Computed values

[HSE06@PBE] Al2SeS (space group P3m1): calculated energy gap = 2.05 eV
[PET-OMat-S (machine-learned potential)] MoN2W (space group P63/mmc, no. 194), (0001) biaxial strain, ε = -0.75%: volume = 10.1 A^3/atom
[Stillinger-Weber (force field)] Cd6STe6Zn (space group Cm, no. 8): bulk modulus B = 46 GPa
[optB88-vdW] half-Heusler BiLiMg: Voigt–Reuss–Hill shear modulus = 21.87 GPa, Young's modulus (Voigt–Reuss–Hill average) = 53.57 GPa, single-crystal elastic constant C11 = 56.36 GPa, single-crystal elastic constant C12 = 20.48 GPa, single-crystal elastic constant C44 = 24.96 GPa
[r2SCAN+rVV10] Al3NSb2 (space group P3m1, no. 156), (0001) biaxial strain, ε = -1.2% (remark: doubtful: it includes the strain energy of another functional's geometry): energy relative to the unstrained structure = 0.084 meV atom⁻¹
[PBE+D3(BJ)] MoS2Se2W (space group P3m1, no. 156): unit cell dimension a = 3.214 Å, c lattice constant = 12.44 Å, crystal density = 7.489 g/cm^3, average nearest-neighbor distance = 2.448 Å, shortest W–X distance (X in the first shell) = 2.413 Å, first-shell W bond distance (max.) = 2.531 Å
[GGA-PBEsol] K2TeOF4 (space group Cmcm), at 1.5 GPa: calculated minimum direct band gap = 4.788 eV
[GGA-PBEsol] LuO14Sc5Ta2 (space group C2, no. 5), (001) biaxial strain, ε_∥ = +3.6%, ε_⊥ = 0: average nearest-neighbor distance = 2.031 Å, shortest O–X distance (X in the first shell) = 1.914 Å, first-shell O bond distance (max.) = 2.412 Å
[PET-MAD-S 1.6 (machine-learned potential)] titanium aluminium carbide 312 MAX phase, (0001) biaxial strain, ε_∥ = +1%, ε_⊥ = 0: energy relative to the unstrained structure = 3.195 meV atom⁻¹, mean biaxial stress (tension positive) = 3.966 GPa
[GGA-PBE] AlHfLaO6Pb (space group F-43m, no. 216): direction-averaged hole mass m_h (harmonic mean) = 0.911 m0
[GGA-PBEsol] SrTiO3 (strontium titanium oxide) (space group Imma, no. 74): unit cell dimension a = 5.507 Å, b lattice parameter = 7.779 Å, c lattice constant = 5.523 Å, crystal density = 5.151 g/cm^3, average nearest-neighbor distance = 2.080 Å, shortest Ti–X distance (X in the first shell) = 1.953 Å; vs measured: SrTiO3 (Pm-3m): density 5.13 g/cm³ (specific gravity)
[r2SCAN meta-GGA] LuS4V (space group I41/amd, no. 141), -3% strain applied along the [110] axis: volume = 23.0 A^3/atom
[RPBE] CaFe4Sb12 (space group Im-3, no. 204): calculated energy gap = 0.00 eV; vs measured: band gap 0 eV (filled skutterudite, a metal, no gap)
[r2SCAN meta-GGA] Al3As3In2P2 (space group R3m, no. 160): unit cell dimension a = 4.075 Å, c lattice constant = 50.07 Å, crystal density = 4.132 g/cm^3, average nearest-neighbor distance = 2.462 Å, shortest As–X distance (X in the first shell) = 2.440 Å, first-shell As bond distance (max.) = 2.642 Å
[CHGNet 0.3.0+D3(BJ) (machine-learned potential)] wurtzite zinc(II) sulfide (remark: without LO-TO splitting): highest-frequency Γ mode without LO–TO splitting = 278 cm⁻¹; vs measured: ZnS (F-43m): highest zone-centre phonon 278 cm⁻¹ (at 16 K, by Raman scattering)
[r2SCAN meta-GGA] alpha2-GaTi3, (0001) biaxial strain, ε = -0.75%: energy relative to the unstrained structure = 1.547 meV atom⁻¹, mean biaxial stress (tension positive) = -2.051 GPa